DFT results

We ran DFT (r2SCAN) on triclinic Bi3VMoSiO12 (space group P1) and found that its calculated E_g^dir is 2.76 eV. When orthorhombic CdInF3 (space group Pnma) is calculated with hybrid DFT (HSE06), the calculated E_g^dir is 3.49 eV, the mass density is 5.36 g/cm³ and the decomposition energy (negative if stable) is 101 meV/atom. We ran DFT (r2SCAN) on PbBe4TiO7 (space group F-43m) and found that its calculated E_g^dir is 3.10 eV. We ran hybrid DFT (HSE06) on InS (space group I4/mmm) and found that its calculated E_g^dir is 1.74 eV. As measured, InS (orthorhombic, Pnnm) has a smallest direct gap of 2.58 eV (single crystal, 10 K, optical absorption). We ran DFT (r2SCAN) on monoclinic Ca2Pb2YInTe6 (space group C2/m) and found that its calculated E_g^dir is 1.25 eV and its calculated band gap in the presence of spin-orbit coupling is 0.51 eV. When hexagonal Cd(OH)Cl (space group P63mc) is calculated with HSE06+D3, the calculated E_g^dir is 4.09 eV, the calculated band gap in the presence of spin-orbit coupling is 4.07 eV, the mass density is 4.68 g/cm³ and the decomposition energy (negative if stable) is -33 meV/atom. We ran HSE06+D3 on In3P3Se4S8 (space group C2) and found that its calculated E_g^dir is 3.22 eV. We ran HSEsol on monoclinic InSnF5 (space group C2/c) and found that its calculated E_g^dir is 4.30 eV, its calculated band gap in the presence of spin-orbit coupling is 4.26 eV, its mass density is 4.57 g/cm³ and its decomposition energy (negative if stable) is 21 meV/atom.